* Mg2PdAl (P63/mmc, no. 194): MS-PBEl mean density of states in a window of roughly ±0.2 eV centred on EF 0.314 states/eV per atom
* H4ZnO2Br2 (C2/m, no. 12): HSE volume per atom 15.7 Å3/atom; vs observed: H4ZnO2Br2 (Immm): volume = 15.95 Å³/atom (diffraction)